Computed values

[optPBE-vdW] Mo2CrN [P63/mmc] (remark: doubtful: it includes the strain energy of another functional's geometry): energy of formation = 0.10 eV per atom
[vdW-DF2] BiSb3As4S4 [Cm]: energy of formation = -0.18 eV per atom
[DFT-PBEsol] LaSiO [R-3m, #166]: energy of formation = -2.19 eV per atom
[SCAN] Lu2SSe2 [Immm, #71] (remark: doubtful: it includes the strain energy of another functional's geometry): energy of formation = -2.09 eV per atom
[r2SCAN+rVV10] C16H11ClO [P1, #1]: energy of formation = -0.09 eV per atom
[r2SCAN+rVV10] TaCoSi [F-43m, #216]: energy of formation = -0.62 eV per atom
[DFT-PBEsol] NbAu [P4/mmm, #123]: energy of formation = -0.16 eV per atom
[PET-OMat-S (machine-learned potential)] Ta5Cr2 [R-3m, #166]: energy of formation = 0.03 eV per atom
[AM05] TaNbN2 [P-3m1] (remark: doubtful: it includes the strain energy of another functional's geometry): energy of formation = -1.31 eV per atom
[DFT-HSE06] Ti2V3Rh [R-3m]: energy of formation = -0.36 eV per atom
[RPA@r2SCAN] SrCaOsH6 [F-43m, #216]: energy of formation = -0.60 eV per atom
[DFT (LDA)] rhombohedral perovskite LaCrO3 (remark: doubtful: it includes the strain energy of another functional's geometry): energy of formation = -3.08 eV per atom [observed: LaCrO3 (Pnma): formation enthalpy -1536 kJ/mol (298.15 K, from solid-state cell emf measured at 875-1175 K)]